Calculated properties

Fe₅Hg in No. 65 by vdW-DF-cx => electronic DOS in a window of about ±0.2 eV centered on the Fermi energy 0.729 states/eV per atom, spin polarisation near the Fermi level -31.50 %, largest atomic spin magnetic moment 2.524 μB
TaRh₂Al in No. 123, -1% [110] uniaxial strain by rev-vdW-DF2 => volume per atom 14 Å3/atom
CaTl₂Bi₂ in No. 194 by PET-MAD-S 1.6 (machine-learned potential) => volume per atom 36 Å3/atom
Rb₃K₂LiP₂ in No. 166 by AM05 (remark: doubtful: it includes the strain energy of another functional's geometry) => heat of formation -0.2 eV per atom
Ga₆AsSb₅ in No. 146 by PET-OMAD-S (machine-learned potential) => heat of formation -0.1 eV per atom
Ge₂Bi₂Te₅ in No. 1, P1 configuration, 61% heteroatomic pairs by LAK (remark: doubtful: it includes the strain energy of another functional's geometry) => heat of formation 0.0 eV per atom; vs experimental value: Ge2Bi2Te5 (P-3m1): formation enthalpy -210 kJ/mol, or -0.2418 eV/atom (powder, 298 K, EMF of concentration cells)
Mn₃Co₅Pt₂ in No. 156 by PBEsol+DMFT => largest screened d-shell local moment in the paramagnetic phase 1.790 μB, max. instantaneous d moment 2.681 μB, m*/m_band 2.305
LiAsO₂ in No. 11 by rev-vdW-DF2 => volume per atom 13 Å3/atom